With HSE06, we obtain for hexagonal NaCsH2 [P63/mmc] a theoretical min. direct gap of 3.53 eV. Calculations on cubic Fe2Th [Fd-3m] with r²SCAN yield a V/N of 17.4 Å3/atom. As measured, Fe2Th (I4/mmm) has a volume of 26.69 Å³/atom (diffraction). With GGA-PBE, we obtain for cubic InPd [Pm-3m] a K_0 of 110 GPa. Calculations on orthorhombic AuRbSe [Cmcm] with DD-r2SCANH with spin-orbit coupling yield a theoretical E_g of 3.29 eV. Calculations on RbBaGdH6 [P-3] with r²SCAN yield a V/N of 17.9 Å3/atom. Calculations on Nb2MoRh [P42/mmc] with r²SCAN yield a density ρ of 9.74 g/cm3, a cohesive energy of 6.17 eV per atom and a total DOS at the Fermi energy of 1.20 per eV per atom. Calculations on cubic YRbCs2F6 [Fm-3m] with r²SCAN yield a K_0 of 32 GPa. With GGA-PBE, we obtain for cubic SnCo4Mn3 [Im-3m] a largest atom-resolved magnetic moment of 2.99 μB, a magnetization of 1.51 T, an abs(P(E_F)) of 92 % and an energetic preference for ferromagnetism over the lowest-lying alternative ordering of 80 meV per magnetic atom.